Calculated properties

According to vdW-DF-cx, SnBi4Se7 (P-3m1) has a calculated smallest valence-to-conduction band gap at the same k-point of 0.193 eV.
At the vdW-DF2 level, Zr3Nb2MoN6 (P3m1) shows a cell volume per atom of 12.0 Å^3/atom.
At the WC level, CsHSe (P-1, no. 2) shows a cell volume per atom of 32.4 Å^3/atom.
According to PET-OMat-S (machine-learned potential), Ga2AsSb (Cm, no. 8) (remark: without LO-TO splitting) has a maximum zone-center phonon frequency (no LO-TO splitting) of 241 cm-1.
According to DFT-PBEsol, Al4PAsSb2 (I-4, no. 82) (remark: doubtful) has an ε∞ (isotropic average) of 10.70, a mean phonon thermal conductivity κph at a temperature of 300 K of 25.46 W/m·K, a basal-plane (⊥ c) lattice thermal conductivity at T = 300 K of 26.45 W/m·K, a lattice thermal conductivity parallel to c (300 K) of 23.47 W/m·K, an average lattice thermal conductivity of the isotopically pure crystal at 300 K of 25.88 W/m·K and a n_avg (long-wavelength limit, mean over directions) of 3.271.
According to DFT (LDA), CdZnAl2In2O8 (Cm, no. 8) has a cell volume per atom of 11.4 Å^3/atom.
At the ωB97X level, MgCu2SiS4 (I-42m, no. 121) (+1.5% biaxial strain in the (001) plane) shows a calculated Eg of 7.69 eV. In the lab, unstrained MgCu2SiS4 (Pmn21) shows a band gap of 3.2 eV (powder, UV/Vis/NIR diffuse reflectance).
According to DFT-HSE06, β-Bi2Ti4O11 (+2% biaxial strain in the (001) plane, other dimensions held) has an avg. NN distance rNN of 1.944 Å, a d_min(Bi–first shell) of 2.114 Å and a maximum distance from Bi to its first-shell neighbors of 2.469 Å.
At the rVV10 level, Sn2S3Se (P-1, no. 2) (+0.8% biaxial strain in the (100) plane) (remark: without LO-TO splitting) shows a maximum zone-center phonon frequency (no LO-TO splitting) of 295 cm-1.
At the PET-OMat-S (machine-learned potential) level, L12 TiPd3 (Pm-3m, no. 221) shows a minimum optical phonon frequency ω_min at the Γ point (imaginary modes negative) of 127.0 cm-1.
According to DFT-r2SCAN, CsNaAsH (P3m1, no. 156) has a lattice parameter a of 5.225 Å, a c-axis lattice parameter of 4.944 Å, a density of 3.294 g/cm³ and an avg. NN distance rNN of 2.316 Å.
At the DFT-r2SCAN level, VAgAl2 (P4/mmm, no. 123) (remark: doubtful) shows an avg. Fermi velocity vF of 4.092 10⁵ m/s.